Simulation summary

Formula, Space group, System, observed, Theory, Remark, Calculated E_g [eV]
InAl2BN4, No. 111, +2.4% [001] uniaxial strain, -, revTPSS, -, 2.04
calcium magnesium sulfide CaMgS2, No. 123, -, -, HSE06 hybrid DFT, -, 3.16
barium gallium silicide Ba2Ga3Si, No. 191, biaxially strained by -3% in the (11-20) plane, -, optPBE-vdW, -, 0.00
Ag2ZnSiS4, I-4, -, "Ag2ZnSiS4 (monoclinic, Pc): band gap 3.28 eV (direct)", HISS, -, 3.43
rubidium cadmium arsenide RbCdAs, No. 129, -, -, r2SCANh, -, 1.00
ordered PbSnSeTe0.5S0.5, No. 8, -, -, HSE06 hybrid DFT, -, 0.59
Pb2MgSSe2, Imm2, "+1.5% uniaxial strain along [100], other dimensions held", -, GLLB-SC, -, 1.43
InSiS3, No. 162, biaxially strained by +0.5% in the (0001) plane, -, DD-r2SCANH, -, 2.66
CdSn3 intermetallic, No. 139, -, -, DFT (PBEsol), -, 0.00
zinc nickel antimonide ZnNiSb2, No. 164, -, -, vdW-DF3-opt2, -, 0.00
Sn3STe2Se3, P1, -, -, HSE06+D3(BJ), doubtful, 0.63
SrYScTe4, P2/m, -, -, HSE06 hybrid DFT, -, 1.25
vanadium manganese tin carbide VMn3Sn2C2, No. 156, -, -, DFT (PBEsol), -, 0.00
ordered Zn0.2Cd0.8S0.4Se0.6, No. 160, biaxially strained by -2% in the (0001) plane, -, HSE06 hybrid DFT, -, 1.50
alpha-elemental tin, No. 227, "ε_biax = +2% in the (111) plane, all other strains zero", "unstrained Sn (α (gray tin), Fd-3m): band gap 0.0 eV (zero-gap)", DFT (PBEsol), -, 0.00
chalcopyrite CuBSe2, No. 122, -, -, evGW@r2SCAN, -, 2.20
InGa3Al2P4As2, No. 8, -, -, vdW-DF3-opt1, -, 0.84
Ga4Pb, I4/m, on the lattice of Al4Pb, -, DFT (PBEsol), -, 0.00
rubidium lithium zinc fluoride RbLiZnF6, No. 149, "+1.5% [0001] uniaxial strain, lateral dimensions fixed", -, HSE06 hybrid DFT, -, 0.00
2H-molybdenum(IV) telluride, No. 194, -, "band gap 1.0 eV (single crystal, resistivity versus temperature)", HSE03, -, 1.05
Ni6GeAs, No. 123, -, -, HSE06 hybrid DFT, -, 0.00
copper zinc iodide Cu2ZnI4, No. 121, +1% [100] uniaxial strain, "Cu2ZnI4 (I-42m): band gap 3.1 eV (film, optical absorption)", WC, -, 1.54
ordered Cd0.25Hg0.5Zn0.25S, No. 8, -1.5% [100] uniaxial strain, -, evGW@r2SCAN, -, 1.38
scandium palladium silicide Sc2PdSi2, No. 127, -, -, HSE06 hybrid DFT, -, 0.00
Mg2RhAl2In intermetallic, No. 12, -, -, HSE06 hybrid DFT, -, 0.00
ordered Ge0.6875Sn0.3125, No. 156, -, -, SOGGA, -, 0.00
Al4BNAs4, No. 160, with the lattice vectors of Al4BNP4, -, HSE06 hybrid DFT, -, 0.43
Tl2HSeBr, No. 11, -, -, evGW0@PBEsol, -, 2.61
ordered Sn0.5Ge0.5Se2, No. 12, biaxially strained by +1.5% in the (100) plane, -, HSE06+D3(BJ), -, 0.83
calcium lanthanum nickel arsenide CaLaNi2As2, No. 164, -, -, MS2, -, 0.00
CuPt-ordered Ga0.5Al0.5As, No. 160, -, -, WC, -, 0.77
lanthanum gold palladium germanide LaAuPdGe2, No. 119, -, -, HSE12, -, 0.00